Simulation summary

NbVNi6 (C2/m, monoclinic) by MACE-MPA-0 (machine-learned potential) (remark: without LO-TO splitting) → highest Γ-point phonon frequency 248 cm⁻¹
LiTaO3 (Cmcm, orthorhombic) by PW91 → volume 14.5 Å^3/atom; vs experimental value: LiTaO3 (R3c): volume 10.57 Å³/atom (293 K, diffraction)
Li8SiGeO8 (Amm2, orthorhombic), [010] axis strained uniaxially by -1.6% by HSE06@PBE → theoretical energy band gap 6.55 eV
1T-IrTe2 by PBE+D3(BJ) → theoretical density 10.45 g/cm^3, average distance from each atom to its closest neighbor 2.657 Å, cell length a 3.938 Å, c-axis length 5.292 Å, smallest separation between any iridium atom and another atom 2.657 Å; vs experimental value: density 10.3 g/cm³ (X-ray density), a = 3.93 Å (CdI2 type)
InGe2NbO6 (P4/mmm, tetragonal) by SevenNet-0 (machine-learned potential) → lowest optical phonon frequency at Γ (imaginary shown as negative) -351.3 cm⁻¹
BaMgSe2 (R-3m, rhombohedral), under 6 GPa by GGA-PBE → volumetric change -10.07 %
BiAsSTe2, 2D form by PBEsol+D3(BJ) → theoretical direct band gap 1.071 eV
AuSb4 (Ccce, orthorhombic) by LAK (remark: doubtful: it includes the strain energy of another functional's geometry) → heat of formation 0.24 eV/atom
anatase HfO2 by r²SCAN (remark: doubtful: it includes the strain energy of another functional's geometry) → ΔE (vs. P21/c phase) 32.66 meV per atom
SnSi2Ge3 (P3m1, trigonal), [0001] axis strained uniaxially by +1% by r²SCAN → theoretical energy band gap 0.17 eV
MgGe2TiTe5 (P3m1, trigonal), +1.5% [1-100]/[0001] shear strain by DFT-LDA → magnetization M 0.00 Bohr magnetons per atom
SnMoS4 (P-6m2), +2.4% biaxial strain in the (0001) plane by r²SCAN+rVV10 → theoretical energy band gap 0.00 eV
Pb2HfTiO6 (P4mm, tetragonal) by HSE → theoretical direct band gap 3.963 eV
AuAlSe2 (R3m, rhombohedral) by GGA-PBE → theoretical energy band gap 0.00 eV
Mn3Si (Fm-3m) by GGA-PBEsol (remark: doubtful) → D(E) averaged from about 0.2 eV below to about 0.2 eV above EF 0.932 states/eV per atom, mean carrier speed at the Fermi energy 1.799 10⁵ m/s, spin polarisation near the Fermi level 75.86 %, highest spin magnetic moment among all atomic sites 2.240 μB, intraband plasma frequency ωp (isotropic average) 3.007 eV, bulk resistivity × MFP, directional mean 11.25 10⁻¹⁶ Ω m²; vs experimental value: ordered moment 1.72 μB (DO3, for Mn, B site)
ordered AlP0.5As0.5 (P-4m2, tetragonal), lattice parameters set to Ga2PAs values by HSE06@PBE → theoretical energy band gap 1.89 eV
ordered Sc0.5In0.5N (P4/mmm, tetragonal), +2.25% [100]/[001] shear strain by GGA-PBEsol → lowest optical phonon frequency at Γ (imaginary shown as negative) 149.4 cm⁻¹
chalcopyrite AgInTe2 by PET-MAD-S 1.6 (machine-learned potential) → volume 34.1 Å^3/atom; vs experimental value: volume 33.02 Å³/atom (diffraction)
CuAlTi2O6 (R3), -1.2% biaxial strain in the (0001) plane by GGA-PBEsol (remark: without LO-TO splitting) → highest Γ-point phonon frequency 724 cm⁻¹
Fe3Co2Pt (P4/mmm) by GGA-PBE → volume 12.3 Å^3/atom
Ga2Al5As7 (C2, monoclinic), C2 ordered phase, 52% dissimilar pairs by GGA-PBEsol → relative energy taking the C2 atomic ordering with 48% unlike-species pairs as zero 0.229 meV per atom
HfTiSi4 (Amm2) by PET-OMat-S (machine-learned potential) → VRH shear modulus G 88.23 GPa, VRH Young's modulus 215.1 GPa
Co2AlGa (Fm-3m), on the lattice of Co2MnGa by r²SCAN → single-crystal elastic constant C12 178.0 GPa, single-crystal elastic constant C44 144.1 GPa, highest spin magnetic moment among all atomic sites 0.272 μB, Poisson's ratio (Hill) 0.337, isotropic aggregate VP 6.080 km s⁻¹, S-wave velocity of the polycrystalline material 3.018 km s⁻¹
cubic CsPbCl3 by PBEsol+D3(BJ) → volume 34.7 Å^3/atom; vs experimental value: volume 35.22 Å³/atom (diffraction)
InF3 (R-3c, rhombohedral), under 4 GPa by r²SCAN → volumetric change -10.05 %
AgReS4 (I41/amd) by HSE06@PBE → theoretical direct band gap 2.033 eV
HfTiWSi6 (P2) by PET-OMAD-S (machine-learned potential) → VRH shear modulus G 114.3 GPa, VRH Young's modulus 277.3 GPa, Poisson's ratio (Hill) 0.213, isotropic aggregate VP 6.467 km s⁻¹, S-wave velocity of the polycrystalline material 3.904 km s⁻¹, ΘD (elastic) 530.2 K
wurtzite InP, +6.75% [11-20]/[1-100] shear strain by GFN1-xTB (tight binding) (remark: without LO-TO splitting) → highest Γ-point phonon frequency 337 cm⁻¹; vs experimental value: unstrained InP (zinc blende, F-43m): highest zone-centre phonon 302 cm⁻¹ (confocal micro-Raman)
Sc2Ge2Te5 (P-3m1, trigonal) by rev-vdW-DF2 → volume 28.5 Å^3/atom
IrRuCo2 (P4/mmm, tetragonal) by PET-OMat-S (machine-learned potential) → volume 12.4 Å^3/atom
ordered Zr0.5Ti0.5Ge (Pmn2_1, orthorhombic), lattice parameters set to ZrTiSi2 values by r²SCAN → D(E) averaged from about 0.2 eV below to about 0.2 eV above EF 0.240 states/eV per atom
HfSeTe (P-3m1, trigonal) by PBE+D3(BJ) → D(E) averaged from about 0.2 eV below to about 0.2 eV above EF 0.282 states/eV per atom